First-principles data

- BaNiO2 [I-42d, tetragonal]: r²SCAN+U average volume per atom 15.4 Å³ per atom; vs experiment: BaNiO2 (Cmcm): volume = 15.58 Å³/atom (diffraction)
- Cu2CdSiS4 [I-42m]: r²SCAN electronic dielectric permittivity ε$_{el}$ (r2SCAN meta-GGA) 6.74
- Cu$_2$La$_5$Mg$_2$Sm$_3$ [#216]: r²SCAN (remark: 4f moments left out; the magnetic order is undecided) max. atomic moment 0.04 Bohr magnetons, net magnetization 0.02 T, modulus of the electron spin polarization P(E$_F$) 15 %
- SrLuO2Br [Cmcm]: PBE average volume per atom 21.7 Å³ per atom